Computed values

CsK2MnSe4 (space group #121), collinear up-up-down state by r2SCAN -> net spin moment 0.08 μB/atom
Ge7Si4C3 (space group #160) by PBEsol -> enthalpy of formation 0.41 eV per atom
MnFe5Al6 (space group #123) by rMS-RPBEl -> calculated band gap 0.00 eV
Ni2AuIn2 (space group #156), under 4 GPa pressure by SevenNet-0 (machine-learned potential) -> average volume per atom 16.8 Å^3/atom
N (space group P42/mnm) by MVS -> average electron effective mass 1.40 m0
wurtzite cadmium telluride by PBEsol -> unit-cell edge length a 4.585 Å, c lattice constant 7.520 Å, calculated density 5.822 g/cc, average distance from each atom to its closest neighbor 2.811 Å [measured: a = 4.57, c = 7.47 Å, density 5.9 g/cm³ (wurtzite, 300 K)]
IrI3 (space group C2/m) by LDA -> calculated E_g^dir 1.087 eV
ScBiH2ClI3 (space group #156) by r²SCANh -> calculated E_g^dir 1.895 eV
Rb4BeAsP (space group #8) by r²SCAN+D3(BJ)-ATM (remark: doubtful: it includes the strain energy of another functional's geometry) -> enthalpy of formation -0.51 eV per atom
Sc4RuCo (space group #97), under 2 GPa pressure by r²SCAN+SOC -> calculated band gap 0.00 eV
Zn2SbNi3O8 (space group #166) by PET-OMat-S (machine-learned potential) (remark: not the ground state) -> G_Hill 61.92 GPa, VRH Young's modulus 163.0 GPa, c11 230.2 GPa, c12 111.6 GPa, c13 92.29 GPa, c33 280.9 GPa
Cu2Al3 (space group #139) by PET-OMat-S (machine-learned potential) -> enthalpy of formation -0.13 eV per atom
Ta2VRu3 (space group #194) by optB88-vdW -> DOS within ~0.4 eV of E_F 1.076 states/eV per atom
CBrN (space group #107) by DSH -> calculated band gap 8.73 eV
4H-germanium carbide, -1.5% uniaxial strain parallel to [0001] by GW (G₀W₀@PBEsol) -> calculated E_g^dir 3.996 eV
Ga4AlP5 (space group #119), under 6 GPa pressure by HSE06 -> calculated E_g^dir 2.180 eV, median of the energy distribution of optical transitions 5.627 eV
Mo2W2S7Te (space group #156), +1.6% uniaxial strain parallel to [11-20] by GFN1-xTB (tight binding) -> average electron effective mass 0.57 m0
CsBrF2 (space group #166), using the CsClF2 cell parameters by SCAN (remark: doubtful) -> directionally averaged hole effective mass (harmonic mean) 3.487 m0
Na4UO5 (space group #87) by r2SCAN -> wavenumber of the lowest-lying optical phonon at the Brillouin zone centre (negative if imaginary) 118.5 1/cm, orientationally averaged electronic relative permittivity ε_r,∞ 3.317, orientationally averaged refractive index in the long-wavelength limit 1.821, refractive index difference n_e − n_o 0.089
TiPd3 (space group Pmmn) by LDA (remark: doubtful: it includes the strain energy of another functional's geometry) -> enthalpy of formation -0.65 eV per atom [measured: TiPd3 (P63/mmc): formation enthalpy -260 kJ/mol, or -0.674 eV per atom]
Heusler FeCo2Ge, (110)-plane biaxial strain: -2% by SOGGA (remark: doubtful: the average over energy may be far from the value at the Fermi level itself, and can even change the other way) -> DOS within ~0.2 eV of E_F 1.169 states/eV per atom
Sc2Ni9Ga (space group P4/mmm) by r2SCAN (remark: doubtful) -> bulk modulus B_0 173 GPa
strontium orthostannate (Sr2SnO4) (space group #138), +1% uniaxial strain parallel to [001] by HSE06 -> calculated band gap 4.57 eV [measured: unstrained Sr2SnO4 (Cmce): optical gap 4.6 eV (roughly, at an unstated temperature, by optical absorption)]
indium(III) arsenide (InAs) (space group #187) by r2SCAN -> calculated density 6.983 g/cc, As-site bond length averaged over the 12 nearest neighbours 3.175 Å [measured: InAs (F-43m): density 5.66 g/cm³ (300 K)]
SrCaPd2Ga4Si2 (space group #5) by r²SCAN+SOC -> DOS within ~0.2 eV of E_F 0.268 states/eV per atom
Al4AsSb3 (space group #121) by optB88-vdW -> directionally averaged hole effective mass (harmonic mean) 0.175 m0
AgGaOS (space group #14) by r2SCAN -> average volume per atom 18.2 Å^3/atom
LiFeBr2I2 (space group #5), (001)-plane biaxial strain: -1.5% by r2SCAN (remark: doubtful) -> directionally averaged hole effective mass (harmonic mean) 1.701 m0
PdHBr6 (space group #12) by vdW-DF -> average volume per atom 29.5 Å^3/atom
Sc5Sb4Se (space group #87) by PET-OMAD-S (machine-learned potential) -> G_Hill 40.10 GPa, VRH Young's modulus 100.9 GPa, c11 154.0 GPa, c12 37.25 GPa, c13 17.75 GPa, c33 172.0 GPa
C14H24Si2 (space group #12) by r²SCAN+D3(BJ) (remark: doubtful) -> directionally averaged hole effective mass (harmonic mean) 2.814 m0
MnB2GeO6 (space group R-3), spins alternating (10-10) planes by HISS -> net spin moment 0.00 μB/atom